{"formula": "C15H15ClO6", "sg": "P2_1", "xc": "r²SCAN+rVV10", "calculated bandgap energy [eV]": 4.39}
{"formula": "Ag1 Cl4 Cu2 Li1", "sg": "I-42m", "xc": "HSE", "calculated bandgap energy [eV]": 2.85}
{"formula": "Mn1 Pd3 Sb4 Sr2", "sg": "P-4m2", "xc": "r²SCAN", "calculated bandgap energy [eV]": 0.00}
{"formula": "NiRh4ZnIn2", "sg": "P4/mmm", "xc": "HSE", "calculated bandgap energy [eV]": 0.00}
{"formula": "BaLaAu2", "sg": "P4/mmm", "xc": "r²SCAN", "calculated bandgap energy [eV]": 0.00}
{"formula": "CuRhO2", "sg": "P63/mmc", "xc": "HSE", "calculated bandgap energy [eV]": 2.25, "experimental value": "CuRhO2 (R-3m): optical gap 1.9 eV (roughly, at an unstated temperature, by diffuse reflectance, on a powder)"}
{"formula": "C16H15ClN2OS", "sg": "P-1", "xc": "HSE", "calculated bandgap energy [eV]": 3.44}
{"formula": "Cr2 S4 Y1", "sg": "Imma", "xc": "HSE", "calculated bandgap energy [eV]": 1.67}
{"formula": "Ac2MgMoO6", "sg": "P-1", "xc": "HSE", "calculated bandgap energy [eV]": 1.73}
{"formula": "Ba1 Mn1 Mo1 O6", "sg": "P312", "xc": "HSE", "calculated bandgap energy [eV]": 3.40}
{"formula": "half-Heusler TbPtSb", "xc": "HSE", "remark": "4f levels left out", "calculated bandgap energy [eV]": 0.81}
{"formula": "Ag1 Cr4 Cu1 Se8", "sg": "F-43m", "xc": "HSE", "calculated bandgap energy [eV]": 0.00}